formula	space group	system	functional	remark	result	lab value
AlRhTi	#194	-	PBEsol	-	c33 288.5 GPa; c44 28.01 GPa; Poisson's ratio (Hill) 0.358; polycrystalline P-wave velocity 6.000 km/s; transverse sound velocity vt of the polycrystalline aggregate 2.823 km/s; ΘD (elastic) 388.7 K	-
Sn3HfS5Se3	#160	-	PBEsol	-	c33 74.28 GPa; c44 20.17 GPa; Poisson's ratio (Hill) 0.246; polycrystalline P-wave velocity 3.590 km/s; transverse sound velocity vt of the polycrystalline aggregate 2.083 km/s; ΘD (elastic) 237.9 K	-
Sn2CaSe3	#164	-	PBEsol	-	c33 82.62 GPa; c44 46.24 GPa; Poisson's ratio (Hill) 0.264; polycrystalline P-wave velocity 4.201 km/s; transverse sound velocity vt of the polycrystalline aggregate 2.379 km/s; ΘD (elastic) 264.3 K	-
CdMg2Pd9	#164	-	PBEsol	-	c33 250.3 GPa; c44 40.07 GPa; Poisson's ratio (Hill) 0.366; polycrystalline P-wave velocity 4.623 km/s; transverse sound velocity vt of the polycrystalline aggregate 2.127 km/s; ΘD (elastic) 288.7 K	-
NaGeAs	#156	-	PBEsol	-	c33 50.73 GPa; c44 14.19 GPa; Poisson's ratio (Hill) 0.245; polycrystalline P-wave velocity 4.062 km/s; transverse sound velocity vt of the polycrystalline aggregate 2.360 km/s; ΘD (elastic) 272.6 K	-
NiZr4Ge	#97	-	PBEsol	-	c33 124.6 GPa; c44 53.54 GPa; free-carrier plasma energy averaged over all directions 2.921 eV; ab-plane unscreened plasma frequency 2.641 eV; Drude plasma energy ħω_p along the c axis 3.412 eV; (ρλ)_avg over directions 15.09 10⁻¹⁶ Ω m²	-
Ga3NiSc3Ge2	#189	-	PBEsol	-	c33 191.8 GPa; c44 86.63 GPa; Poisson's ratio (Hill) 0.258; polycrystalline P-wave velocity 5.418 km/s; transverse sound velocity vt of the polycrystalline aggregate 3.093 km/s; ΘD (elastic) 402.6 K	-
KRbH2F4	I422	-	vdW-DF2	-	c33 52.57 GPa; c44 13.07 GPa; Poisson's ratio (Hill) 0.304; polycrystalline P-wave velocity 4.426 km/s; transverse sound velocity vt of the polycrystalline aggregate 2.350 km/s; ΘD (elastic) 316.9 K	-
WC-type NbN	-	under 2.5 GPa	r2SCAN	-	c33 825.7 GPa; c44 232.8 GPa; Poisson's ratio (Hill) 0.225; polycrystalline P-wave velocity 8.896 km/s; transverse sound velocity vt of the polycrystalline aggregate 5.302 km/s; ΘD (elastic) 791.1 K	NbN (hexagonal epsilon-NbN, P63/mmc) at ambient pressure: Poisson's ratio 0.272 (ceramic, 300 K, ultrasonic interferometry), longitudinal speed of sound 8.77 km/s (ceramic, 300 K, ultrasonic interferometry), transverse speed of sound 4.91 km/s (ceramic, 300 K, ultrasonic interferometry), Debye temperature 738 K (ceramic, 300 K, from elastic constants, ultrasonic interferometry)
calcite-type CdCO3	-	-	r2SCAN	-	c33 106.2 GPa; c44 37.12 GPa; Poisson's ratio (Hill) 0.347; polycrystalline P-wave velocity 5.608 km/s; transverse sound velocity vt of the polycrystalline aggregate 2.711 km/s; ΘD (elastic) 401.0 K	-
SrGeSeO6	P312	-	PBEsol	-	c33 143.6 GPa; c44 46.23 GPa; Poisson's ratio (Hill) 0.283; polycrystalline P-wave velocity 6.262 km/s; transverse sound velocity vt of the polycrystalline aggregate 3.444 km/s; ΘD (elastic) 491.4 K	-
HfScAg8	P4/m	-	PBEsol	-	c33 152.3 GPa; c44 76.85 GPa; Poisson's ratio (Hill) 0.334; polycrystalline P-wave velocity 4.198 km/s; transverse sound velocity vt of the polycrystalline aggregate 2.099 km/s; ΘD (elastic) 271.7 K	-
NiMo3Ta2	#166	-	PBEsol	-	c33 404.7 GPa; c44 62.38 GPa; free-carrier plasma energy averaged over all directions 3.884 eV; ab-plane unscreened plasma frequency 4.044 eV; Drude plasma energy ħω_p along the c axis 3.543 eV; (ρλ)_avg over directions 9.444 10⁻¹⁶ Ω m²	-
PbZnCu2Te4	#121	-	PBEsol	-	c33 65.52 GPa; c44 23.62 GPa; Poisson's ratio (Hill) 0.344; polycrystalline P-wave velocity 3.351 km/s; transverse sound velocity vt of the polycrystalline aggregate 1.635 km/s; ΘD (elastic) 178.6 K	-
AlCuBr4	#82	-	PBEsol0	-	c33 21.37 GPa; c44 11.28 GPa; Poisson's ratio (Hill) 0.197; polycrystalline P-wave velocity 2.151 km/s; transverse sound velocity vt of the polycrystalline aggregate 1.322 km/s; ΘD (elastic) 141.3 K	-
CaSr2SbBr2Cl	#123	-	PBEsol+D3	-	c33 89.82 GPa; c44 11.55 GPa; maximum zone-centre phonon frequency ω_max of the modelled cell 204.6 cm⁻¹; Poisson's ratio (Hill) 0.251; polycrystalline P-wave velocity 3.925 km/s; transverse sound velocity vt of the polycrystalline aggregate 2.264 km/s	-
MoNb5CN5	#156	-	PBEsol	-	c33 796.2 GPa; c44 195.4 GPa; Poisson's ratio (Hill) 0.234; polycrystalline P-wave velocity 8.621 km/s; transverse sound velocity vt of the polycrystalline aggregate 5.078 km/s; ΘD (elastic) 762.1 K	-
AlNi2Sc	#194	-	PBEsol	-	c33 181.0 GPa; c44 46.31 GPa; Poisson's ratio (Hill) 0.338; polycrystalline P-wave velocity 5.912 km/s; transverse sound velocity vt of the polycrystalline aggregate 2.922 km/s; ΘD (elastic) 403.9 K	-
millerite (NiS)	#160	-	PBEsol	-	c33 248.7 GPa; c44 57.69 GPa; Poisson's ratio (Hill) 0.294; polycrystalline P-wave velocity 6.442 km/s; transverse sound velocity vt of the polycrystalline aggregate 3.482 km/s; ΘD (elastic) 489.6 K	NiS (P63/mmc): Debye temperature 373 K (calorimetric, low-temperature heat capacity)
VMgGe	#129	-	PBEsol	-	c33 202.3 GPa; c44 55.04 GPa; Poisson's ratio (Hill) 0.273; polycrystalline P-wave velocity 5.761 km/s; transverse sound velocity vt of the polycrystalline aggregate 3.221 km/s; ΘD (elastic) 420.4 K	-
SnAg2Au2Sb	#160	-	PBEsol	-	c33 133.7 GPa; c44 9.10 GPa; free-carrier plasma energy averaged over all directions 5.776 eV; ab-plane unscreened plasma frequency 5.800 eV; Drude plasma energy ħω_p along the c axis 5.730 eV; (ρλ)_avg over directions 13.98 10⁻¹⁶ Ω m²	-
La3PdAl3Si2	P-62m	-	PBEsol	-	c33 156.6 GPa; c44 76.14 GPa; Poisson's ratio (Hill) 0.270; polycrystalline P-wave velocity 4.990 km/s; transverse sound velocity vt of the polycrystalline aggregate 2.801 km/s; ΘD (elastic) 333.8 K	-
MoSi2C3	P3m1	-	PBEsol	-	c33 474.4 GPa; c44 96.07 GPa; free-carrier plasma energy averaged over all directions 2.527 eV; ab-plane unscreened plasma frequency 2.942 eV; Drude plasma energy ħω_p along the c axis 1.360 eV; (ρλ)_avg over directions 27.98 10⁻¹⁶ Ω m²	-
LaMg2As2	#164	-	PBEsol	-	c33 104.8 GPa; c44 51.06 GPa; free-carrier plasma energy averaged over all directions 3.397 eV; ab-plane unscreened plasma frequency 4.099 eV; Drude plasma energy ħω_p along the c axis 1.004 eV; (ρλ)_avg over directions 23.16 10⁻¹⁶ Ω m²	-
SnYLa2N	#123	-	PBEsol	-	c33 156.0 GPa; c44 53.02 GPa; free-carrier plasma energy averaged over all directions 4.006 eV; ab-plane unscreened plasma frequency 3.985 eV; Drude plasma energy ħω_p along the c axis 4.050 eV; (ρλ)_avg over directions 14.70 10⁻¹⁶ Ω m²	-
Ag2InAu	#123	-	PBEsol	-	c33 111.8 GPa; c44 31.12 GPa; Poisson's ratio (Hill) 0.426; polycrystalline P-wave velocity 3.207 km/s; transverse sound velocity vt of the polycrystalline aggregate 1.149 km/s; ΘD (elastic) 148.1 K	-
Ca2SrF6	#162	-	LDA	-	c33 51.46 GPa; c44 36.85 GPa; Poisson's ratio (Hill) 0.326; polycrystalline P-wave velocity 5.279 km/s; transverse sound velocity vt of the polycrystalline aggregate 2.682 km/s; ΘD (elastic) 357.3 K	-
Y2La3Mg	#123	-	r2SCAN	doubtful: it relaxed to a cell whose proportions differ from the given one's by over 8%	c33 36.94 GPa; c44 27.66 GPa; Poisson's ratio (Hill) 0.304; polycrystalline P-wave velocity 3.204 km/s; transverse sound velocity vt of the polycrystalline aggregate 1.699 km/s; ΘD (elastic) 173.9 K	-
NiCaAsN	#129	-	PBEsol	-	c33 232.3 GPa; c44 66.50 GPa; Poisson's ratio (Hill) 0.300; polycrystalline P-wave velocity 5.796 km/s; transverse sound velocity vt of the polycrystalline aggregate 3.098 km/s; ΘD (elastic) 422.3 K	-
RuHfN	#129	-	PBEsol	-	c33 465.1 GPa; c44 136.4 GPa; free-carrier plasma energy averaged over all directions 4.452 eV; ab-plane unscreened plasma frequency 5.263 eV; Drude plasma energy ħω_p along the c axis 2.015 eV; (ρλ)_avg over directions 10.50 10⁻¹⁶ Ω m²	-
AgSrO2	#123	-	HSE06	-	c33 141.4 GPa; c44 24.57 GPa; Poisson's ratio (Hill) 0.286; polycrystalline P-wave velocity 5.176 km/s; transverse sound velocity vt of the polycrystalline aggregate 2.832 km/s; ΘD (elastic) 382.5 K	-
ordered W0.5Mo0.5SSe	#187	-	BEEF-vdW	-	c33 20.00 GPa; c44 4.83 GPa; Poisson's ratio (Hill) 0.225	-